Relaxed structures from a DFT study of As on Se's site in Bi2Se3 (R-3m)

They can include metastable forms and reference structures, such as a clean host or a free molecule. Learned potentials proposed many of the starting structures, and made any amorphous part.

A periodic cell (AsBi20Se29, charge +2, net moment 1 μB), relaxed in HSE06 with forces of up to 0.13 eV/Å left:
50
Lattice="-10.3616 3.5894 0 -4.1447 -4.7858 -9.76 -6.217 -5.9823 9.76" pbc="T T T"
Se -14.492 -1.194 -9.75
Bi -8.346 -2.368 -7.874
Bi -12.442 -2.457 -7.814
Se -10.336 -3.587 -6.311
Se -6.299 -3.55 -6.306
Se -14.498 -3.486 -6.186
Se -12.733 -0.155 -5.895
As -14.175 -1.319 -4.42
Se -12.444 -4.84 -3.513
Se -10.246 -1.196 -3.509
Se -16.606 -4.803 -3.414
Se -8.314 -4.772 -3.39
Se -6.231 -1.197 -3.421
Bi -12.435 -2.288 -2.392
Bi -4.122 -2.344 -1.984
Bi -18.695 -6.024 -1.932
Bi -14.564 -6.005 -1.897
Bi -10.436 -5.96 -1.915
Bi -10.383 1.23 -1.857
Bi -6.399 -6.044 -1.807
Bi -8.248 -2.398 -1.84
Se -8.188 -7.11 -0.091
Se -4.145 -0.15 -0.087
Se -16.609 -7.165 0.008
Se -6.198 -3.593 0.015
Se -12.423 0.01 0.009
Se -12.392 -7.168 0.059
Se -14.594 -3.657 0.15
Se -10.353 -3.533 0.092
Se -8.3 0.064 0.075
Bi -16.381 -4.68 1.914
Bi -8.269 -4.739 1.93
Bi -10.371 -1.271 1.912
Bi -2.077 -1.261 1.865
Bi -6.217 -1.236 1.945
Bi -12.354 -4.797 1.965
Bi -14.454 -1.159 1.966
Bi -10.486 -8.422 2.063
Se -14.473 -6.01 3.454
Se -10.338 -5.994 3.491
Se -6.137 -5.944 3.473
Se -12.404 -2.385 3.484
Se -8.285 -2.391 3.476
Se -4.118 -2.359 3.478
Se -8.286 -7.126 6.334
Se -14.533 -3.608 6.31
Se -10.379 -3.58 6.333
Se -6.241 -3.553 6.328
Bi -12.461 -4.754 7.845
Bi -8.293 -4.746 7.866

A periodic cell (AsBi20Se29, charge +1), relaxed in HSE06:
50
Lattice="-10.3616 3.5894 0 -4.1447 -4.7858 -9.76 -6.217 -5.9823 9.76" pbc="T T T"
Bi -8.368 -2.402 -7.924
Bi -12.511 -2.48 -7.72
Se -14.553 -3.67 -6.317
Se -10.357 -3.608 -6.31
Se -6.309 -3.559 -6.307
Se -12.858 -0.234 -5.784
As -14.26 -1.05 -4.006
Se -16.608 -4.847 -3.456
Se -12.465 -4.78 -3.493
Se -8.31 -4.788 -3.459
Se -10.272 -1.206 -3.5
Se -6.233 -1.192 -3.479
Bi -4.055 -2.404 -2.188
Bi -12.412 -2.253 -2.238
Bi -6.382 -6.064 -1.929
Bi -18.693 -6.026 -1.943
Bi -14.558 -6.017 -1.898
Bi -10.436 -5.945 -1.943
Bi -8.233 -2.412 -1.873
Bi -10.346 1.237 -1.886
Se -8.16 -7.101 -0.161
Se -16.602 -7.164 -0.004
Se -10.326 -3.618 -0.007
Se -6.182 -3.601 -0.031
Se -12.419 0.024 -0.021
Se -4.142 0.018 0.013
Se -8.273 0.061 0.022
Se -10.346 3.579 -0.003
Se -12.372 -7.183 0.053
Se -14.606 -3.661 0.132
Bi -8.247 -4.727 1.843
Bi -2.097 -1.245 1.829
Bi -12.353 -4.799 1.944
Bi -16.386 -4.676 1.914
Bi -10.371 -1.253 1.862
Bi -14.451 -1.155 1.927
Bi -6.2 -1.219 1.883
Bi -10.48 -8.442 2.1
Se -14.461 -5.938 3.436
Se -6.128 -5.916 3.436
Se -12.393 -2.37 3.45
Se -8.268 -2.395 3.415
Se -4.12 -2.361 3.444
Se -10.328 -5.993 3.462
Se -8.218 -7.101 6.26
Se -14.503 -3.617 6.303
Se -10.357 -3.581 6.321
Se -6.242 -3.594 6.31
Bi -12.423 -4.777 7.859
Bi -8.283 -4.757 7.867

A periodic cell (AsBi20Se29, net moment 1 μB), relaxed in HSE06:
50
Lattice="-10.3616 3.5894 0 -4.1447 -4.7858 -9.76 -6.217 -5.9823 9.76" pbc="T T T"
Se -14.493 -1.2 -9.748
Bi -12.436 -2.403 -7.809
Bi -8.28 -2.435 -7.828
Se -14.508 -3.579 -6.296
Se -10.352 -3.596 -6.302
Se -6.188 -3.605 -6.282
Se -12.443 -0.017 -6.262
As -14.494 -1.208 -3.638
Se -8.304 -4.789 -3.462
Se -10.364 -1.197 -3.475
Se -6.25 -1.2 -3.472
Se -16.574 -4.817 -3.444
Se -12.427 -4.814 -3.439
Bi -6.167 -5.935 -2.059
Bi -4.15 -2.454 -2.055
Bi -12.478 -2.347 -2.049
Bi -18.647 -5.98 -1.887
Bi -14.507 -5.974 -1.878
Bi -10.354 -5.986 -1.885
Bi -8.296 -2.387 -1.909
Bi -10.378 1.207 -1.908
Se -16.56 -7.189 0.028
Se -12.418 -7.171 0.024
Se -8.285 -7.183 0.023
Se -14.534 -3.595 0.013
Se -10.361 -3.595 0.011
Se -6.234 -3.593 -0.022
Se -12.445 -0.001 -0.01
Se -8.307 -0.001 -0.005
Se -4.14 0.018 0.026
Bi -10.339 -8.374 1.942
Bi -16.57 -4.768 1.933
Bi -12.445 -4.78 1.908
Bi -8.298 -4.773 1.874
Bi -14.512 -1.194 1.895
Bi -10.374 -1.195 1.905
Bi -6.209 -1.21 1.891
Bi -2.072 -1.206 1.904
Se -14.51 -5.967 3.444
Se -10.367 -5.963 3.44
Se -6.213 -5.961 3.437
Se -12.446 -2.365 3.435
Se -8.291 -2.373 3.423
Se -4.144 -2.38 3.433
Se -8.284 -7.168 6.289
Se -14.507 -3.594 6.338
Se -10.368 -3.594 6.339
Se -6.214 -3.608 6.35
Bi -12.435 -4.79 7.862
Bi -8.303 -4.791 7.862

A periodic cell (AsBi20Se29, charge -1), relaxed in HSE06:
50
Lattice="-10.3616 3.5894 0 -4.1447 -4.7858 -9.76 -6.217 -5.9823 9.76" pbc="T T T"
Se -4.148 -4.787 -9.75
Bi -12.424 -2.394 -7.822
Bi -8.274 -2.422 -7.838
Se -14.503 -3.582 -6.306
Se -10.369 -3.588 -6.307
Se -6.235 -3.598 -6.302
Se -12.409 0.012 -6.298
As -14.517 -1.207 -3.634
Se -8.306 -4.779 -3.456
Se -10.366 -1.19 -3.463
Se -6.243 -1.214 -3.457
Se -16.573 -4.803 -3.449
Se -12.447 -4.807 -3.447
Bi -6.128 -5.92 -2.026
Bi -4.157 -2.497 -2.028
Bi -12.537 -2.331 -2.029
Bi -18.644 -5.961 -1.891
Bi -14.508 -5.974 -1.905
Bi -10.354 -5.962 -1.892
Bi -8.313 -2.393 -1.912
Bi -10.375 1.199 -1.916
Se -16.585 -7.181 0.005
Se -12.434 -7.183 0.017
Se -8.334 -7.207 0.049
Se -14.499 -3.59 0.005
Se -10.312 -3.606 0.042
Se -6.213 -3.583 0.004
Se -12.424 0.006 0
Se -8.287 0.004 0.005
Se -4.138 0.042 0.041
Bi -10.33 -8.361 1.919
Bi -16.553 -4.77 1.917
Bi -12.43 -4.783 1.907
Bi -8.294 -4.779 1.885
Bi -14.505 -1.204 1.903
Bi -10.361 -1.205 1.904
Bi -6.206 -1.208 1.901
Bi -2.076 -1.197 1.912
Se -6.178 -5.975 3.446
Se -14.486 -5.946 3.443
Se -12.422 -2.378 3.44
Se -8.279 -2.383 3.438
Se -4.145 -2.392 3.445
Se -10.351 -5.968 3.45
Se -8.281 -7.186 6.302
Se -14.498 -3.59 6.34
Se -10.365 -3.601 6.33
Se -6.226 -3.59 6.343
Bi -12.432 -4.802 7.859
Bi -8.299 -4.797 7.864

A periodic cell (AsBi20Se29, charge +5), relaxed in DD-RSH-CAM with forces of up to 0.10 eV/Å left:
50
Lattice="-10.3616 3.5894 0 -4.1447 -4.7858 -9.76 -6.217 -5.9823 9.76" pbc="T T T"
Bi -12.413 -2.473 -7.982
Bi -8.467 -2.268 -7.854
Se -10.396 -3.569 -6.33
Se -5.954 -3.634 -6.155
Se -14.527 -3.41 -6.2
Se -12.612 -0.147 -6.149
As -14.458 -1.223 -5.114
Se -6.202 -1.17 -3.46
Se -16.584 -4.806 -3.422
Se -8.291 -4.819 -3.406
Se -12.409 -4.749 -3.392
Se -10.374 -1.249 -3.373
Bi -10.382 -6.056 -1.96
Bi -18.733 -6.01 -2.018
Bi -14.523 -5.968 -1.942
Bi -8.186 -2.391 -1.904
Bi -10.386 1.243 -1.901
Bi -6.371 -6.049 -1.803
Bi -12.234 -2.441 -1.806
Bi -4.152 -2.216 -1.824
Se -8.172 -7.149 -0.071
Se -4.151 -0.117 -0.085
Se -10.345 -10.734 -0.013
Se -6.232 -3.603 0.033
Se -10.463 -3.51 0.016
Se -8.315 -0.002 0.047
Se -16.53 -7.198 0.131
Se -12.402 -7.193 0.088
Se -12.428 0.033 0.095
Se -14.569 -3.644 0.169
Bi -2.121 -1.264 1.806
Bi -10.401 -8.298 1.86
Bi -16.413 -4.653 1.912
Bi -10.37 -1.333 1.883
Bi -8.179 -4.8 2.05
Bi -6.247 -1.242 1.98
Bi -14.454 -1.148 2.012
Bi -12.421 -4.826 2.064
Se -14.545 -6.007 3.535
Se -10.32 -6.004 3.505
Se -12.401 -2.389 3.52
Se -8.307 -2.413 3.505
Se -4.101 -2.336 3.496
Se -6.178 -5.946 3.564
Se -14.558 -3.617 6.24
Se -6.219 -3.592 6.222
Se -8.321 -7.146 6.326
Se -10.388 -3.56 6.293
Bi -8.299 -4.752 7.806
Bi -12.487 -4.744 7.755

A periodic cell (AsBi20Se29, charge +4, net moment 1 μB), relaxed in DD-RSH-CAM with forces of up to 0.17 eV/Å left:
50
Lattice="-10.3616 3.5894 0 -4.1447 -4.7858 -9.76 -6.217 -5.9823 9.76" pbc="T T T"
Bi -12.459 -2.484 -7.905
Bi -8.475 -2.32 -7.898
Se -10.396 -3.577 -6.31
Se -14.543 -3.471 -6.201
Se -5.989 -3.596 -6.147
Se -12.633 -0.132 -6.063
As -14.514 -1.112 -4.997
Se -6.216 -1.184 -3.476
Se -16.573 -4.803 -3.443
Se -12.419 -4.767 -3.428
Se -8.279 -4.822 -3.43
Se -10.371 -1.254 -3.4
Bi -18.725 -6.01 -2.012
Bi -14.527 -5.982 -1.954
Bi -4.141 -2.335 -1.951
Bi -10.384 -6.024 -1.944
Bi -8.202 -2.4 -1.901
Bi -10.377 1.233 -1.905
Bi -6.345 -6.032 -1.826
Bi -12.246 -2.439 -1.819
Se -8.164 -7.134 -0.075
Se -4.151 -0.134 -0.103
Se -10.341 -10.745 -0.017
Se -6.215 -3.596 0.02
Se -10.468 -3.518 -0.016
Se -8.303 0.009 0.037
Se -16.539 -7.194 0.135
Se -12.392 -7.202 0.087
Se -12.435 0.034 0.064
Se -14.585 -3.65 0.168
Bi -2.103 -1.263 1.818
Bi -10.382 -8.303 1.873
Bi -16.408 -4.66 1.932
Bi -12.412 -4.808 2.041
Bi -8.189 -4.766 2.035
Bi -10.36 -1.255 1.97
Bi -6.228 -1.225 1.953
Bi -14.451 -1.144 2.003
Se -14.524 -6.009 3.509
Se -10.32 -5.999 3.501
Se -6.186 -5.918 3.549
Se -12.407 -2.375 3.534
Se -8.279 -2.387 3.521
Se -4.101 -2.339 3.494
Se -8.307 -7.156 6.302
Se -14.543 -3.62 6.255
Se -10.382 -3.573 6.294
Se -6.218 -3.595 6.256
Bi -12.471 -4.776 7.788
Bi -8.313 -4.781 7.831

A periodic cell (AsBi20Se29, charge +3), relaxed in DD-RSH-CAM:
50
Lattice="-10.3616 3.5894 0 -4.1447 -4.7858 -9.76 -6.217 -5.9823 9.76" pbc="T T T"
Bi -8.464 -2.371 -7.942
Bi -12.521 -2.485 -7.749
Se -10.377 -3.584 -6.291
Se -14.553 -3.647 -6.241
Se -6.012 -3.554 -6.109
Se -12.702 -0.15 -5.937
As -4.233 -4.354 -4.634
Se -6.272 -1.101 -3.527
Se -16.576 -4.826 -3.398
Se -12.419 -4.791 -3.406
Se -8.265 -4.827 -3.416
Se -10.365 -1.258 -3.377
Bi -4.14 -2.384 -2.381
Bi -18.727 -6.027 -1.965
Bi -14.529 -5.993 -1.905
Bi -10.38 -6.046 -1.934
Bi -8.198 -2.395 -1.867
Bi -10.362 1.228 -1.852
Bi -6.366 -6.054 -1.801
Bi -12.225 -2.468 -1.806
Se -8.174 -7.122 -0.055
Se -10.445 -3.566 -0.078
Se -20.701 -7.166 0.023
Se -6.207 -3.589 0.009
Se -12.44 0.046 0.046
Se -8.29 0.037 0.017
Se -4.147 0.011 0.009
Se -12.355 -7.193 0.125
Se -16.54 -7.183 0.164
Se -14.606 -3.649 0.208
Bi -2.063 -1.268 1.882
Bi -6.197 -1.203 1.933
Bi -10.387 -8.288 1.951
Bi -8.146 -4.714 1.998
Bi -16.404 -4.649 2.009
Bi -10.38 -1.198 1.958
Bi -14.432 -1.11 1.969
Bi -12.415 -4.792 2.072
Se -14.503 -5.952 3.526
Se -10.306 -5.968 3.51
Se -6.16 -5.863 3.541
Se -8.253 -2.36 3.502
Se -12.417 -2.339 3.534
Se -4.106 -2.331 3.501
Se -8.239 -7.078 6.244
Se -14.528 -3.615 6.317
Se -10.364 -3.568 6.342
Se -6.216 -3.634 6.295
Bi -12.435 -4.764 7.89
Bi -8.322 -4.786 7.91

A periodic cell (AsBi20Se29, charge +2, net moment 1 μB), relaxed in DD-RSH-CAM with forces of up to 0.11 eV/Å left:
50
Lattice="-10.3616 3.5894 0 -4.1447 -4.7858 -9.76 -6.217 -5.9823 9.76" pbc="T T T"
Bi -8.331 -2.381 -7.867
Bi -12.444 -2.448 -7.819
Se -10.341 -3.577 -6.304
Se -6.283 -3.553 -6.295
Se -14.503 -3.477 -6.169
Se -12.719 -0.135 -5.907
As -14.173 -1.338 -4.434
Se -12.442 -4.847 -3.525
Se -10.256 -1.19 -3.525
Se -16.603 -4.795 -3.422
Se -8.301 -4.769 -3.394
Se -6.226 -1.211 -3.427
Bi -12.439 -2.294 -2.375
Bi -4.117 -2.37 -1.995
Bi -18.696 -6.009 -1.936
Bi -14.557 -5.995 -1.904
Bi -10.422 -5.957 -1.918
Bi -10.388 1.225 -1.864
Bi -6.388 -6.042 -1.804
Bi -8.259 -2.39 -1.849
Se -8.191 -7.114 -0.08
Se -4.149 -0.141 -0.074
Se -20.705 -7.167 0.01
Se -16.612 -7.17 0.015
Se -6.196 -3.591 0.015
Se -12.433 0.002 0.009
Se -12.394 -7.161 0.056
Se -14.591 -3.651 0.145
Se -10.357 -3.537 0.099
Se -8.297 0.061 0.073
Bi -8.27 -4.75 1.94
Bi -16.396 -4.685 1.914
Bi -10.371 -1.259 1.915
Bi -2.078 -1.246 1.866
Bi -10.475 -8.418 2.05
Bi -12.368 -4.795 1.976
Bi -14.454 -1.164 1.972
Bi -6.216 -1.232 1.955
Se -14.489 -6.008 3.462
Se -10.343 -5.995 3.499
Se -6.142 -5.951 3.479
Se -12.396 -2.377 3.493
Se -8.293 -2.388 3.48
Se -4.113 -2.358 3.484
Se -8.286 -7.137 6.324
Se -14.537 -3.607 6.309
Se -10.375 -3.579 6.325
Se -6.251 -3.558 6.322
Bi -12.454 -4.764 7.834
Bi -8.3 -4.758 7.862

A periodic cell (AsBi20Se29, charge +1), relaxed in DD-RSH-CAM:
50
Lattice="-10.3616 3.5894 0 -4.1447 -4.7858 -9.76 -6.217 -5.9823 9.76" pbc="T T T"
Bi -8.355 -2.4 -7.913
Bi -12.51 -2.475 -7.726
Se -14.551 -3.657 -6.3
Se -10.356 -3.604 -6.306
Se -6.295 -3.564 -6.296
Se -12.848 -0.225 -5.797
As -14.265 -1.056 -4.006
Se -16.605 -4.838 -3.459
Se -12.466 -4.783 -3.504
Se -8.299 -4.787 -3.464
Se -10.281 -1.207 -3.511
Se -6.232 -1.195 -3.491
Bi -4.059 -2.403 -2.177
Bi -12.417 -2.26 -2.224
Bi -10.428 -5.949 -1.951
Bi -6.364 -6.055 -1.931
Bi -18.692 -6.023 -1.95
Bi -14.553 -6.013 -1.903
Bi -8.239 -2.405 -1.88
Bi -10.352 1.231 -1.891
Se -8.159 -7.105 -0.152
Se -20.703 -7.182 -0.002
Se -16.606 -7.164 0.001
Se -12.372 -7.176 0.046
Se -10.335 -3.618 -0.001
Se -6.177 -3.602 -0.035
Se -12.427 0.015 -0.021
Se -4.146 0.014 0.013
Se -8.269 0.056 0.019
Se -14.605 -3.658 0.124
Bi -2.089 -1.241 1.838
Bi -16.397 -4.682 1.914
Bi -8.242 -4.732 1.854
Bi -14.454 -1.161 1.929
Bi -10.368 -1.239 1.87
Bi -6.201 -1.223 1.891
Bi -12.369 -4.797 1.951
Bi -10.472 -8.438 2.087
Se -14.478 -5.945 3.45
Se -6.136 -5.925 3.443
Se -8.273 -2.391 3.422
Se -10.326 -5.987 3.464
Se -12.391 -2.366 3.456
Se -4.113 -2.36 3.45
Se -8.219 -7.108 6.25
Se -14.511 -3.621 6.293
Se -10.356 -3.586 6.316
Se -6.246 -3.598 6.3
Bi -12.426 -4.779 7.85
Bi -8.284 -4.764 7.862

A periodic cell (AsBi20Se29, net moment 1 μB), relaxed in DD-RSH-CAM:
50
Lattice="-10.3616 3.5894 0 -4.1447 -4.7858 -9.76 -6.217 -5.9823 9.76" pbc="T T T"
Se -14.493 -1.2 -9.748
Bi -12.436 -2.402 -7.802
Bi -8.28 -2.435 -7.821
Se -14.508 -3.578 -6.279
Se -10.352 -3.595 -6.285
Se -6.188 -3.603 -6.265
Se -12.442 -0.016 -6.246
As -14.494 -1.209 -3.655
Se -16.574 -4.818 -3.461
Se -12.428 -4.815 -3.456
Se -8.305 -4.79 -3.479
Se -10.364 -1.198 -3.492
Se -6.25 -1.202 -3.488
Bi -6.167 -5.935 -2.066
Bi -4.15 -2.455 -2.062
Bi -12.478 -2.347 -2.056
Bi -18.647 -5.98 -1.894
Bi -14.508 -5.974 -1.885
Bi -10.355 -5.987 -1.892
Bi -8.296 -2.388 -1.916
Bi -10.378 1.207 -1.914
Se -16.56 -7.189 0.028
Se -12.418 -7.171 0.024
Se -8.285 -7.183 0.023
Se -14.534 -3.595 0.013
Se -10.361 -3.595 0.011
Se -6.234 -3.593 -0.022
Se -12.445 -0.001 -0.01
Se -8.307 -0.001 -0.005
Se -4.14 0.018 0.026
Bi -10.338 -8.374 1.949
Bi -16.57 -4.768 1.94
Bi -12.445 -4.78 1.914
Bi -8.297 -4.772 1.881
Bi -14.512 -1.194 1.902
Bi -10.374 -1.195 1.911
Bi -6.209 -1.21 1.898
Bi -2.072 -1.205 1.911
Se -8.291 -2.372 3.44
Se -4.143 -2.379 3.45
Se -14.51 -5.965 3.46
Se -10.367 -5.962 3.456
Se -6.213 -5.959 3.454
Se -12.446 -2.364 3.452
Se -8.284 -7.169 6.273
Se -14.508 -3.596 6.321
Se -10.368 -3.596 6.323
Se -6.214 -3.609 6.333
Bi -12.435 -4.791 7.855
Bi -8.303 -4.792 7.856

A periodic cell (AsBi20Se29, charge -1), relaxed in DD-RSH-CAM:
50
Lattice="-10.3616 3.5894 0 -4.1447 -4.7858 -9.76 -6.217 -5.9823 9.76" pbc="T T T"
Se -4.148 -4.788 -9.75
Bi -12.425 -2.392 -7.818
Bi -8.274 -2.42 -7.835
Se -14.504 -3.573 -6.286
Se -10.367 -3.587 -6.291
Se -6.226 -3.595 -6.284
Se -12.41 0.006 -6.278
As -14.514 -1.21 -3.659
Se -16.578 -4.804 -3.461
Se -12.445 -4.812 -3.46
Se -8.308 -4.78 -3.472
Se -10.362 -1.196 -3.477
Se -6.242 -1.215 -3.469
Bi -6.135 -5.923 -2.031
Bi -4.154 -2.493 -2.03
Bi -12.529 -2.337 -2.033
Bi -18.646 -5.965 -1.895
Bi -14.51 -5.976 -1.909
Bi -10.354 -5.96 -1.895
Bi -8.313 -2.394 -1.914
Bi -10.375 1.197 -1.92
Se -16.584 -7.181 0.005
Se -12.434 -7.181 0.015
Se -8.328 -7.202 0.039
Se -14.5 -3.588 0.002
Se -10.32 -3.6 0.037
Se -6.211 -3.585 0.001
Se -12.427 0.005 -0.001
Se -8.286 0.005 0.007
Se -4.139 0.032 0.031
Bi -10.33 -8.363 1.927
Bi -16.563 -4.772 1.92
Bi -12.428 -4.782 1.91
Bi -8.295 -4.781 1.892
Bi -14.501 -1.201 1.909
Bi -10.36 -1.201 1.912
Bi -6.204 -1.205 1.905
Bi -2.076 -1.196 1.915
Se -10.354 -5.966 3.468
Se -6.179 -5.972 3.458
Se -14.489 -5.948 3.455
Se -12.422 -2.378 3.455
Se -8.279 -2.382 3.451
Se -4.144 -2.389 3.459
Se -8.28 -7.187 6.287
Se -14.501 -3.594 6.328
Se -10.364 -3.599 6.318
Se -6.226 -3.588 6.332
Bi -12.43 -4.801 7.855
Bi -8.298 -4.796 7.86

A periodic cell (AsBi20Se29, charge +4, net moment 1 μB), relaxed in HSE06:
50
Lattice="-10.3616 3.5894 0 -4.1447 -4.7858 -9.76 -6.217 -5.9823 9.76" pbc="T T T"
Bi -8.502 -2.261 -7.876
Bi -12.506 -2.502 -7.829
Se -14.558 -3.628 -6.263
Se -10.395 -3.587 -6.32
Se -6.008 -3.569 -6.182
Se -12.667 -0.19 -6.018
As -4.221 -4.432 -4.829
Se -6.229 -1.148 -3.466
Se -16.577 -4.829 -3.422
Se -12.427 -4.796 -3.418
Se -8.279 -4.827 -3.421
Se -10.349 -1.264 -3.38
Bi -18.738 -6.028 -2.004
Bi -10.384 -6.038 -1.952
Bi -4.141 -2.252 -1.977
Bi -14.546 -5.995 -1.937
Bi -8.198 -2.392 -1.881
Bi -10.364 1.236 -1.879
Bi -6.374 -6.051 -1.836
Bi -12.212 -2.486 -1.844
Se -8.163 -7.131 -0.087
Se -10.465 -3.582 -0.078
Se -4.139 -0.152 -0.14
Se -6.207 -3.607 0.011
Se -8.303 0.007 0.021
Se -16.549 -7.202 0.141
Se -12.363 -7.221 0.111
Se -12.422 0.024 0.071
Se -14.588 -3.653 0.173
Bi -2.062 -1.314 1.835
Bi -10.395 -8.286 1.877
Bi -16.416 -4.63 1.913
Bi -6.214 -1.227 1.932
Bi -12.401 -4.791 2.013
Bi -8.165 -4.742 2.001
Bi -10.363 -1.233 1.971
Bi -14.438 -1.145 1.977
Se -14.533 -5.991 3.49
Se -10.309 -5.981 3.463
Se -6.182 -5.909 3.519
Se -12.413 -2.381 3.515
Se -8.244 -2.381 3.497
Se -4.1 -2.351 3.469
Se -8.286 -7.135 6.301
Se -14.545 -3.625 6.276
Se -10.379 -3.569 6.317
Se -6.205 -3.624 6.253
Bi -12.466 -4.761 7.823
Bi -8.295 -4.783 7.83
Se -16.557 -2.389 9.747

A periodic cell (AsBi20Se29, charge +4, net moment 1 μB), relaxed in DD-RSH-CAM with forces of up to 0.14 eV/Å left:
50
Lattice="-10.3616 3.5894 0 -4.1447 -4.7858 -9.76 -6.217 -5.9823 9.76" pbc="T T T"
Bi -8.492 -2.287 -7.886
Bi -12.499 -2.502 -7.84
Se -10.394 -3.583 -6.306
Se -14.56 -3.579 -6.238
Se -5.986 -3.566 -6.151
Se -12.676 -0.177 -6.005
As -4.21 -4.532 -4.841
Se -6.222 -1.152 -3.478
Se -16.578 -4.825 -3.438
Se -12.426 -4.79 -3.434
Se -8.278 -4.83 -3.431
Se -10.351 -1.263 -3.395
Bi -18.736 -6.03 -2.013
Bi -4.14 -2.288 -1.988
Bi -14.544 -5.993 -1.945
Bi -10.387 -6.035 -1.95
Bi -8.195 -2.394 -1.889
Bi -10.366 1.236 -1.886
Bi -6.351 -6.04 -1.842
Bi -12.228 -2.47 -1.846
Se -8.157 -7.13 -0.096
Se -10.465 -3.554 -0.061
Se -4.144 -0.158 -0.144
Se -20.703 -7.169 -0.017
Se -6.206 -3.604 0.012
Se -8.302 0.007 0.021
Se -16.55 -7.2 0.142
Se -12.372 -7.212 0.107
Se -12.429 0.03 0.067
Se -14.584 -3.652 0.175
Bi -2.073 -1.301 1.833
Bi -10.389 -8.284 1.875
Bi -16.419 -4.644 1.918
Bi -6.219 -1.226 1.936
Bi -12.406 -4.796 2.022
Bi -8.167 -4.747 2.012
Bi -10.364 -1.22 1.981
Bi -14.439 -1.142 1.985
Se -14.532 -5.999 3.503
Se -10.311 -5.984 3.484
Se -6.179 -5.914 3.536
Se -12.41 -2.377 3.529
Se -8.256 -2.381 3.51
Se -4.101 -2.346 3.487
Se -6.207 -3.616 6.24
Se -8.29 -7.133 6.292
Se -14.55 -3.629 6.255
Se -10.378 -3.571 6.302
Bi -12.471 -4.761 7.814
Bi -8.296 -4.779 7.831

A periodic cell (AsBi20Se29, charge +4, atomic moments summing to 0.6 μB), relaxed in r2SCAN+rVV10 with forces of up to 0.13 eV/Å left:
50
Lattice="-10.3616 3.5894 0 -4.1447 -4.7858 -9.76 -6.217 -5.9823 9.76" pbc="T T T"
Bi -8.485 -2.299 -7.877
Bi -12.503 -2.49 -7.823
Se -10.393 -3.588 -6.281
Se -14.563 -3.608 -6.222
Se -6.022 -3.567 -6.14
Se -12.644 -0.159 -5.986
As -4.206 -4.517 -4.857
Se -16.566 -4.814 -3.467
Se -12.425 -4.784 -3.454
Se -8.269 -4.818 -3.462
Se -6.229 -1.159 -3.498
Se -10.354 -1.261 -3.422
Bi -18.724 -6.015 -2.021
Bi -14.537 -5.996 -1.959
Bi -10.375 -6.034 -1.965
Bi -4.136 -2.299 -2.002
Bi -6.349 -6.04 -1.852
Bi -12.244 -2.455 -1.858
Bi -8.205 -2.394 -1.896
Bi -10.365 1.225 -1.899
Se -8.165 -7.129 -0.087
Se -10.475 -3.564 -0.068
Se -4.145 -0.155 -0.135
Se -20.696 -7.164 -0.019
Se -6.208 -3.605 0.013
Se -8.299 0.012 0.03
Se -16.551 -7.202 0.134
Se -12.366 -7.213 0.106
Se -12.433 0.032 0.071
Se -14.583 -3.655 0.174
Bi -2.074 -1.282 1.848
Bi -10.378 -8.294 1.893
Bi -16.438 -4.647 1.929
Bi -6.212 -1.225 1.948
Bi -12.4 -4.791 2.038
Bi -8.181 -4.747 2.019
Bi -10.366 -1.243 1.98
Bi -14.448 -1.141 2
Se -14.535 -6.004 3.515
Se -10.308 -5.984 3.506
Se -8.253 -2.379 3.53
Se -4.098 -2.341 3.511
Se -6.191 -5.918 3.556
Se -12.418 -2.376 3.555
Se -14.543 -3.626 6.243
Se -6.212 -3.617 6.229
Se -8.28 -7.138 6.271
Se -10.376 -3.574 6.274
Bi -12.459 -4.768 7.803
Bi -8.304 -4.781 7.822
